(001)-oriented Ba$_{2}$MgCu$_{2}$ surface in No. 71 by r2SCAN => surface energy per unit area 0.48 J/m^2
InTe in No. 225 by r2SCAN+rVV10 => formation energy -0.39 eV/atom; vs expt.: InTe (I4/mcm): formation enthalpy = -17.2 kcal/mol (298 K)
BiScO$_{4}$ in No. 13, vacancy on the O sublattice (VO) by the study of a defect (r2SCAN, against HSE06's band edges) => defect formation energy at mid-gap under the most favorable growth conditions 1.14 eV
HfSi$_{2}$O$_{6}$ in No. 15 by r2SCAN => volume 13.1 Å3/atom
Ga$_{2}$MoO$_{6}$ in No. 136, F interstitial (F$_{i}$) by r2SCAN (remark: with one O atom pushed out of its site) => V(host + one F atom) − V(host) 11.3 Å3
Ti3N2 in P-3m1, (0001) surface by r2SCAN => r2SCAN energy change on adsorption of NH$_{3}$ without dissociation -0.86 eV
Sc$_{7}$PI$_{12}$ in No. 148 by HSE06 => calculated smallest direct band-gap energy E$_{g}$,dir 0.34 eV, calculated energy gap including spin-orbit interaction 0.34 eV
CsDy5S8 in C2/m, interstitial S by the study of a defect in DD-RSH-CAM (with r2SCAN+rVV10's lattice and size correction) (remark: 4f levels left out) => DD-RSH-CAM donor ionization energy 2.43 eV, acceptor charge transition level (CTL) of the defect above E$_{V}$ in DD-RSH-CAM 2.75 eV, DD-RSH-CAM depth of the defect's deepest level from the nearer band edge 1.20 eV
Fe$_{2}$Al$_{3}$ in No. 139 by PBEsol => formation energy -0.35 eV/atom
Al$_{2}$SiTe in No. 122 by the study of doping limits (r2SCAN, against HSE06's band edges) => n-type doping limit below the conduction band minimum 0.06 eV, p-type doping limit relative to the valence band maximum 0.49 eV, lesser of the p-type doping limit above E$_{V}$ and the n-type doping limit below E$_{C}$ 0.06 eV
ZrSe$_{2}$ in No. 166 by HSE06 => calculated band gap E$_{g}$ 1.02 eV; vs expt.: ZrSe2 (P-3m1): band gap = 1.12 eV (single crystal, optical absorption)
Pb$_{27}$CoSn$_{8}$Te$_{36}$ in No. 6 by r2SCAN+rVV10 => modulus of rigidity 24 GPa, elastic modulus (E) 60 GPa
Mg$_{2}$TeO$_{5}$ in No. 63 by the study of doping limits (r2SCAN, against HSE06's band edges) => p-type doping limit relative to the valence band maximum 1.47 eV, n-type doping limit below the conduction band minimum 0.28 eV
Zn2GeO4 in R-3, (21-31) surface by r2SCAN => surface energy per unit area 1.01 J/m^2
MgCl$_{6}$ in No. 2 by r2SCAN+rVV10 => volume 24.2 Å3/atom
Ni2Te4Br in R-3m by r2SCAN+rVV10 => magnetic moment 0.00 μB per atom